YbPt5 (space group P6/mmm), +2.4% uniaxial strain along [0001]
functional: r²SCAN
cell volume per atom: 18.1 Å³/atom

Pb2Zn2SSe3 (space group R3m)
functional: GGA-PBEsol
cell volume per atom: 27.6 Å³/atom

hexagonal InPbSb (space group P6₃mc, no. 186)
functional: GGA-PBEsol
cell volume per atom: 30.4 Å³/atom

N-diniobium pentoxide, under biaxial strain of -3.6% in the (001) plane
functional: HSE
cell volume per atom: 13.2 Å³/atom
experiment: unstrained Nb2O5 (C2/c): volume = 11.91 Å³/atom (diffraction)

orthorhombic B₇N₃P₃As (space group Imm2, no. 44), at 8 GPa
functional: PET-OMat-S (machine-learned potential)
cell volume per atom: 9.0 Å³/atom

tetragonal Ba₃CaAg₄Se₂Te₂F₄ (space group I4mm, no. 107), under biaxial strain of +0.8% in the (001) plane
functional: SevenNet-l3i5 (machine-learned potential)
cell volume per atom: 23.8 Å³/atom

trigonal CsPbInCl₆ (space group P312, no. 149), under biaxial strain of -1.5% in the (0001) plane
functional: GGA-PBEsol
cell volume per atom: 35.7 Å³/atom

orthorhombic lanthanum yttriate (LaYO₃) (space group Imma, no. 74)
functional: HSE
cell volume per atom: 15.4 Å³/atom

orthorhombic Mg₂Cd₂S₃Se (space group Cmm2, no. 35)
functional: GGA-PBEsol
cell volume per atom: 24.4 Å³/atom

Cs2ScI5 (space group P4/mmm), -0.75% uniaxial strain along [001]
functional: r²SCAN
cell volume per atom: 50.6 Å³/atom

V3As2 (space group P4/m), -4.5% biaxial strain in the (110) plane
functional: CHGNet 0.3.0 (machine-learned potential)
cell volume per atom: 14.3 Å³/atom
experiment: unstrained V3As2 (P4/m): volume = 14.78 Å³/atom (diffraction)

orthorhombic In₂AlAs₃ (space group Cmcm, no. 63)
functional: MACE-MPA-0 (machine-learned potential)
cell volume per atom: 21.8 Å³/atom

cubic helium (He) (space group Fm3̄m, no. 225), at 4.5 GPa
functional: optB86b-vdW
cell volume per atom: 8.8 Å³/atom

tetragonal carbon dioxide (CO₂) (space group P4₂/mnm, no. 136), at 1 GPa
functional: rVV10
cell volume per atom: 12.9 Å³/atom
experiment: CO2 (Pa-3) at ambient pressure: volume = 14.82 Å³/atom (150 K, diffraction)

trigonal InAlPSb (space group P3m1, no. 156)
functional: r²SCAN
cell volume per atom: 27.5 Å³/atom

Ti4AuC2As (space group P-6m2), +4.5% uniaxial strain along [11-20]
functional: GGA-PBEsol
cell volume per atom: 13.4 Å³/atom

SrMoS3 (space group Pm-3m)
functional: WC
cell volume per atom: 21.0 Å³/atom

MgBi2O6 (space group P42/mnm)
functional: SevenNet-l3i5 (machine-learned potential)
cell volume per atom: 13.4 Å³/atom

tetragonal AgCu₂Br₄ (space group P4̄2m, no. 111), at 1 GPa
functional: r²SCAN
cell volume per atom: 26.0 Å³/atom

orthorhombic In₂Al₃As₄Sb (space group Imm2, no. 44)
functional: GGA-PBEsol
cell volume per atom: 26.1 Å³/atom

monoclinic PdNiSi₂ (space group P2₁/m, no. 11), at 6 GPa
functional: r²SCAN
cell volume per atom: 13.0 Å³/atom

monoclinic MgVPO₆ (space group Cm, no. 8)
functional: PET-OMat-S (machine-learned potential)
cell volume per atom: 12.8 Å³/atom

TaTi3Co12 (space group Immm)
functional: EAM (force field)
remark: doubtful: it relaxed to a cell whose proportions differ from the given one's by over 8%
cell volume per atom: 12.6 Å³/atom

RaAg2SiS4 (space group I222)
functional: HSE
cell volume per atom: 24.0 Å³/atom